DFT results

LaAuAgGe2 (100) surface (space group I-4m2, No. 119), 4.4 Å film
functional: r2SCAN
calculated Eg: 0.00 eV

Mg10LaPd2 (space group P-1, No. 2), neutral V_Mg (10-fold site), 26-atom cell, from the pure elements
functional: r2SCAN
formation enthalpy: 0.98 eV

PuPt2 (space group Fd-3m, No. 227), neutral Pt_Pu, 24-atom cell, Pt-rich
functional: LDA
remark: doubtful: it includes the strain energy of another functional's geometry
formation enthalpy: -0.56 eV

2H-NbSe2, Cr_Nb, 1 in 8
functional: rVV10
remark: doubtful: the cells may be in different spin or electronic states, so their differences needn't come from the stated change
density of states N(E) averaged over approximately EF ± 0.4 eV: 0.569 states/eV per atom
spin polarization around the Fermi energy: -19.95 %
total spin moment ms of the cell: 4.724 μB

FeCoSi (space group P-62m, No. 189), Rh_Co, 1 in 9
functional: r2SCAN+rVV10
density of states N(E) averaged over approximately EF ± 0.4 eV: 0.501 states/eV per atom
spin polarization around the Fermi energy: -58.69 %
total spin moment ms of the cell: 27.81 μB
maximum spin magnetic moment on a single atom: 2.688 μB

Zr5GaCd2 (space group I4/mcm, No. 140)
functional: r2SCAN
V/N: 21.4 A^3/atom

YPd5Al2 (space group Fmmm, No. 69), Ga_Al, 1 in 8
functional: r2SCAN
c-axis lattice parameter: 14.89 Å
average distance from the dopant site to its 12 nearest neighbors: 2.699 Å
volume change per atom: 0.098 %

Hf2PdAg3 (space group P4mm), neutral Ag-on-Hf antisite (next to 9 Ag and 1 Pd), 24-atom cell, from the pure elements
functional: MACE-MPA-0 (machine-learned potential)
formation enthalpy: 0.64 eV

CsInBiH (11-20) surface (space group P3m1, No. 156), 9.5 Å film
functional: LAK
remark: doubtful: it includes the strain energy of another functional's geometry
surface formation energy: 0.33 J m-2

Sc2IrCu (space group Fm-3m)
functional: LDA
density of states N(E) averaged over approximately EF ± 0.4 eV: 0.619 states/eV per atom

NbTi2Mo2S10 (space group Cm, No. 8), free-standing 2D crystal, 2 layers
functional: rVV10
density of states N(E) averaged over approximately EF ± 0.2 eV: 0.580 states/eV per atom

ordered GaP0.75Sb0.25 (010) surface (space group Cm, No. 8), 4.0 Å film
functional: r2SCAN+D3(BJ)+SOC
remark: doubtful: it includes the strain energy of another functional's geometry
surface formation energy: 0.69 J m-2

BaAu2InBi (100) surface (space group I-4m2, No. 119), 7.0 Å film
functional: r2SCAN
mean nearest-neighbour distance: 2.941 Å
separation of the film's two opposite outermost atomic planes: 5.274 Å
minimum interatomic distance: 2.718 Å

LiGaPb2O6 (10-10) surface (space group P-31m, No. 162), 4.7 Å film
functional: MACE-MPA-0 (machine-learned potential)
surface formation energy: 1.20 J m-2

Pt2PdNi9 (space group P4/mmm, No. 123), neutral V_Pd, 48-atom cell
functional: r2SCAN
avg. 1NN radial relaxation around the defect (+ outward, − inward): -0.065 Å
largest displacement of a host atom: 0.075 Å

LaFeO3 (space group Pnma, No. 62)
functional: LDA
density of states N(E) averaged over approximately EF ± 0.4 eV: 0.519 states/eV per atom
spin polarization around the Fermi energy: -58.98 %
maximum spin magnetic moment on a single atom: 2.860 μB
lab value: ordered moment = 4.6 μB (orthorhombic perovskite, for Fe)